Computed values

According to HSE06, Zn at the Pd position (ZnPd) in Ta3Pd intermetallic in Pm-3n, no. 223 (1 in 8) has a density of states N(E) averaged over approximately E_F ± 0.4 eV of 0.702 states/eV per atom.
According to BEEF-vdW, the (11-20) surface of Sc3Zn2Ga intermetallic in P-3m1, no. 164 (4.7 Å film) (remark: doubtful: it includes the strain energy of another functional's geometry) has a γ_surf of 1.33 J m-2.
At the r2SCAN+rVV10 level, a neutral Se vacancy (site 6 of 8) in Ti2NbMoSe8 in Cm (24-atom cell) (remark: doubtful) shows a density of states N(E) averaged over approximately E_F ± 0.4 eV of 0.346 states/eV per atom, a DOS spin polarization near E_F of 19.77 %, a net spin magnetic moment per cell of 2.161 Bohr magnetons and a largest local magnetic moment (spin contribution) of 0.700 Bohr magnetons.
At the r2SCAN+D3(BJ) level, ordered HfTe0.5Se2.5 in Pm, no. 6 shows an atomic volume of 24.8 A^3/atom.
According to HSE06, a neutral vacancy on the La sublattice (VLa) in lanthanum nickel silicide (LaNi4Si) in Cmmm, no. 65 (36-atom cell) has a density of states N(E) averaged over approximately E_F ± 0.4 eV of 0.378 states/eV per atom.
At the r2SCAN level, Pb substituting for Cu in ScCuSnS3 in P21/m (1 in 6) (remark: doubtful: a label or description may not fit the structure that was computed) shows a substitution energy of 1.49 eV.
At the HSE06 level, the (10-11) surface of Mo6Ni7 intermetallic in R-3m, no. 166 (4.0 Å film) shows a calculated band gap E_g of 0.00 eV.
According to PBEsol, TaW3Mo8 in Immm has an E_f of -0.05 eV per atom.
At the N12 level, Sn at the Ga position (SnGa) (site 3 of 3) in Ba2Pt3PdGa4 intermetallic in C222, no. 21 (1 in 12) shows a density of states N(E) averaged over approximately E_F ± 0.4 eV of 0.545 states/eV per atom.
According to PBEsol+DMFT, the (100) surface of Fe2Co3Ni2 in C2/m (3.8 Å film) has a largest lasting magnetic moment of any d shell in the paramagnetic regime of 2.802 Bohr magnetons and a largest instantaneous d-shell magnetic moment of 2.927 Bohr magnetons.
At the PBEsol+U level, the (11-20) surface of PdNiF6 in R-3 (4.9 Å film) shows an electron affinity of 7.13 eV.
According to PBEsol, stannic oxide in I41/amd, no. 141 has an atomic volume of 28.8 A^3/atom. Experimentally, SnO2 (P42/mnm) has a volume of 11.92 Å³/atom (diffraction).
At the HSE03 level, the (101) surface of TiTa4Mo5 intermetallic in P4/mmm, no. 123 (9.4 Å film) shows a calculated band gap E_g of 0.00 eV.
According to PET-OMat-S+D3(BJ) (machine-learned potential), Bi substituting for Pb in K2PbO3 in Cmc21 (1 in 6) has a substitution energy of -0.20 eV.
At the r2SCAN level, the (110) surface of TiTa2Ru4Al in P4/mmm (10.9 Å film) shows a density of states N(E) averaged over approximately E_F ± 0.2 eV of 0.446 states/eV per atom.
At the optB88-vdW level, Rb at the Ba position (RbBa) (14-fold site) in barium tin germanide (Ba5SnGe2) in Fmmm, no. 69 (1 in 20) shows a density of states N(E) averaged over approximately E_F ± 0.4 eV of 0.697 states/eV per atom.
At the optB88-vdW level, ordered MgIn0.8Al0.2 in P4/mmm, no. 123 shows a density of states N(E) averaged over approximately E_F ± 0.2 eV of 0.379 states/eV per atom.
At the PBEsol level, Y3AsS2(10-10) surface in P-3m1, no. 164 (6.8 Å film) shows a density of states N(E) averaged over approximately E_F ± 0.2 eV of 0.509 states/eV per atom.
According to HSE06, the (100) surface of RhCu5 intermetallic in Cmmm, no. 65 (3.7 Å film) has a calculated band gap E_g of 0.00 eV.
According to BLYP+D3, the (10-10) surface of sodium lutetium chloride (Na3LuCl6) in R-3, no. 148 (8.1 Å film) has a valence band maximum below the vacuum level of 6.53 eV.
At the r2SCAN level, the (10-10) surface of MgSc2SnO6 in P-3m1 (8.7 Å film) shows an electron affinity of 3.69 eV.
At the MACE-MPA-0 (machine-learned potential) level, the (010) surface of CrRu2 intermetallic in Pnma, no. 62 (6.0 Å film) shows a γ_surf of 2.45 J m-2.
According to optB86b-vdW, In substituting for Zn (next to 4 Au, 4 Ir and 6 Zn) in Ir2AuZn3 in P4/mmm (1 in 12) (remark: doubtful: it includes the strain energy of another functional's geometry) has a substitution energy of 0.45 eV.
At the HSE06 level, the (11-20) surface of zirconium mercury sulfide (ZrHgS2) in R-3m, no. 166 (5.4 Å film) shows an electron affinity of 4.29 eV.
At the PBEsol level, Sb at the Sn position (SbSn) in SrIr2GaSn intermetallic in Cmme, no. 67 (1 in 6) shows a density of states N(E) averaged over approximately E_F ± 0.4 eV of 0.447 states/eV per atom.
At the r2SCAN level, a neutral Ge vacancy (site 3 of 3) in Sn2Ge3 in C2/m (30-atom cell) shows a density of states N(E) averaged over approximately E_F ± 0.4 eV of 0.205 states/eV per atom.
According to HSE06, HfNiAl5 intermetallic in P4/mmm, no. 123 has a density of states N(E) averaged over approximately E_F ± 0.4 eV of 0.298 states/eV per atom.
At the rVV10 level, an isolated sheet of hafnium tin sulfide (HfSnS4) in C2/c, no. 15 (2 layers) shows a cleaving energy of 0.37 J m-2.
According to rev-vdW-DF2, a neutral vacancy on the C sublattice (VC) (next to 3 Al and 3 Ta) in aluminum tantalum carbide (Al4Ta2C5) in C2/m, no. 12 (33-atom cell) has a density of states N(E) averaged over approximately E_F ± 0.4 eV of 0.144 states/eV per atom.
According to HSE06, a (0001)-oriented film of TiZn3 intermetallic (about 8 Å thick, with Cd for the outermost Zn) has a calculated band gap E_g of 0.00 eV.
According to r2SCAN, Cd at the Ta position (CdTa) in A15 Ta3Sn (1 in 24) has a density of states N(E) averaged over approximately E_F ± 0.4 eV of 0.740 states/eV per atom.
According to r2SCAN+SOC, the (010) surface of scandium hafnium nitride (Sc4HfN5) in Immm, no. 71 (4.5 Å film) has a calculated band gap E_g of 0.00 eV.